IrSb$_2$ in P2$_1$/c, #14 was studied in r2SCAN+rVV10, where its bulk modulus equals 134 GPa.
Within r2SCAN, tetragonal YPO$_4$ is found to have a bulk modulus of 150 GPa. In the lab, YPO4 (I41/amd) shows a bulk modulus of 132 GPa (zircon, ultrasound).
Within PBEsol, CaAg$_2$ in Imma, #74 is found to have a bulk modulus of 59 GPa.
Within r2SCAN, BeGa2GeN4 in P-42m is found to have a bulk modulus of 202 GPa.
Nb3Be2Si2 in Immm was studied in r2SCAN, where its bulk modulus equals 190 GPa.
Within r2SCAN, β-LiAl in Fd$\bar{3}$m, #227 is found to have a bulk modulus of 50 GPa.
ScHfOsIr in F$\bar{4}$3m, #216 was studied in r2SCAN, where its bulk modulus equals 208 GPa.
Within r2SCAN, HfZrSi in Fmmm, #69 is found to have a bulk modulus of 140 GPa.